DFT results

HSE06+D3 run on AgGaP2Se6 [P-31c], sheet, 1 layer finished: cleavage energy = 0.22 J/m2
vdW-DF-cx run on CoIn8 [P31m], Mg substituting for In (next to 9 In), 1 in 24 finished: density of states within about 0.4 eV of the Fermi level = 0.552 states/eV per atom
optB88-vdW run on cubic Pt7Sc [Fm-3m], substitutional Au on the Pt site (Au_{Pt}) (next to 10 Pt and 2 Sc), 1 in every 28 substituted finished: density of states within about 0.4 eV of the Fermi level = 0.938 states/eV per atom
r²SCAN+D3(BJ)-ATM run on tetragonal AgAs2PdSr [P4/nmm], (100) surface, 8.8-Å-thick slab finished: calculated band gap = 0.00 eV
BLYP run on Pd8AuIn2 [Immm], (001) surface, 12.0 Å film finished: density of states within about 0.2 eV of the Fermi level = 0.686 states/eV per atom
r2SCAN run on NbW2Mo5 [I4/mmm], neutral Nb vacancy, 32-atom cell finished: density of states within about 0.4 eV of the Fermi level = 0.573 states/eV per atom
HSE06 run on Ta5Nb2, (101) film, about 10 Å thick ({710} on the underlying cubic axes) finished: work function = 3.68 eV
PBEsol+D3 run on SiSbSe3 [R-3], sheet, 1 layer finished: electron effective mass = 0.15 m_e
rVV10 run on trigonal Nb2Pt3S6Se4 [P3m1], substitutional Al on the Nb site (Al_{Nb}) (next to 6 S), 1 in every 6 substituted finished: density of states within about 0.4 eV of the Fermi level = 0.337 states/eV per atom
r2SCAN run on cubic Al16Pt7Ti6 [Fm-3m], substitutional Zr on the Ti site (Zr_{Ti}), 1 in every 6 substituted finished: density of states within about 0.4 eV of the Fermi level = 0.287 states/eV per atom
PBEsol run on tetragonal CuMg4Pd5 [P4/mmm], (101) surface, 12.3-Å-thick slab finished: density of states within about 0.2 eV of the Fermi level = 0.316 states/eV per atom
PET-OMat-S (machine-learned potential) run on orthorhombic SnZr3 [Cmcm] finished: volume = 22.4 Å³/atom [measured: SnZr3 (Pm-3n): volume = 22.31 Å³/atom (diffraction)]
r2SCAN run on monoclinic Al3As2B3P4 [Cm] finished: lattice constant a = 18.97 Å, lattice constant b = 3.580 Å, lattice constant c = 6.241 Å
TASK run on orthorhombic CsK2S2Tl [Pmn2_1] finished: hole mass (harmonic mean over directions) = 1.544 m_e, median energy of the optical transitions = 6.997 eV
LDA+U run on tetragonal Cu2I4Zn [I-42m], substitutional Cd on the Cu site (Cd_{Cu}), 1 in every 10 substituted (remark: doubtful: the moment doesn't fit the electron count, so bands are partly filled on this k-mesh) finished: net spin moment of the cell = 0.747 μB, largest spin moment on one atom = 0.199 μB
HSE06 run on LiNbO3-type MgO3Ti [R3c], substitutional Cd on the Ti site (Cd_{Ti}), 1 in every 8 substituted finished: calculated widest gap near the Fermi level = 3.300 eV, calculated gap between filled and empty levels = 1.399 eV, net spin moment of the cell = 2 μB, largest spin moment on one atom = 0.389 μB [measured: undoped MgO3Ti (R-3): band gap = 3.7 eV (298 K)]
TPSS run on hexagonal Al3NiPdPtZr3 [P-6] (remark: doubtful: it includes the strain energy of another functional's geometry) finished: formation energy = -0.80 eV/atom
r²SCAN+rVV10 run on monoclinic 1T'-Te2W, two-dimensional crystal, 1-layer slab finished: density of states within about 0.2 eV of the Fermi level = 0.133 states/eV per atom
MACE-MPA-0+D3(BJ) (machine-learned potential) run on trigonal Al4BGaN6 [P3], substitutional O on the N site (O_{N}) (site 1 of 4), 1 in every 18 substituted finished: substitution energy = -2.48 eV
WC run on tetragonal IrPt8 [I4/mmm], (100) surface, 8.3-Å-thick slab (remark: doubtful: it includes the strain energy of another functional's geometry) finished: surface energy = 2.27 J/m2
PBEsol run on monoclinic Ag2F6Mn [C2/m], substitutional O on the F site (O_{F}) (site 2 of 2), x_O = 16.7% finished: lattice constant a = 5.386 Å, lattice constant b = 9.246 Å, lattice constant c = 4.773 Å, mean distance from the doped site to its nearest neighbour = 1.702 Å, change in volume per atom = -4.042 %
HSE06 run on triclinic B3KO6Zn [P-1], neutral O-site vacancy (V_{O}) (site 6 of 6), periodic cell with 44 atoms finished: calculated widest gap near the Fermi level = 5.002 eV, calculated gap between filled and empty levels = 5.002 eV
HSE06 run on M-O4TaTb finished: calculated band gap = 4.57 eV [measured: band gap = 4.0 eV (optical transmittance)]
r2SCAN run on La6RhCo2 [P-31m], (11-20) surface, 13.9 Å film finished: mean distance to the nearest neighbour = 2.636 Å, distance between the film's outermost nuclei = 12.42 Å, shortest distance between two atoms = 2.287 Å
mBJ run on anatase-type SnO2 [I41/amd] finished: calculated widest gap near the Fermi level = 3.258 eV, calculated gap between filled and empty levels = 3.258 eV [measured: SnO2 (P42/mnm): band gap = 3.59 eV]
r2SCAN run on orthorhombic Co5Ni6Pd [Cmmm], neutral Co-site vacancy (V_{Co}) (site 1 of 3), periodic cell with 36 atoms finished: density of states within about 0.4 eV of the Fermi level = 0.906 states/eV per atom, spin polarisation near the Fermi level = -70.84 %, net spin moment of the cell = 40.96 μB, largest spin moment on one atom = 2.098 μB
PBEsol run on rhombohedral AsMo3P2 [R32] finished: volume = 14.7 Å³/atom
PBEsol run on orthorhombic Pt5Rh [Cmmm], (100) surface, 5.8-Å-thick slab (remark: doubtful) finished: density of states within about 0.2 eV of the Fermi level = 1.874 states/eV per atom
r²SCAN+rVV10 run on orthorhombic GeIn4S3 [Pmmn] finished: formation energy = -0.45 eV/atom
rVV10 run on orthorhombic NTi2Zn [Cmcm], (001) surface, 8.3-Å-thick slab (remark: doubtful: it includes the strain energy of another functional's geometry) finished: surface energy = 1.82 J/m2
HSE06 run on Sr2AuZn5 [P21/m], Li substituting for Au, 1 in 4 (remark: doubtful: it includes the strain energy of another functional's geometry) finished: substitution energy = 1.35 eV
HSEsol run on rhombohedral InSbSnTe4 [R3m], two-dimensional crystal, 2L finished: calculated smallest direct gap = 0.684 eV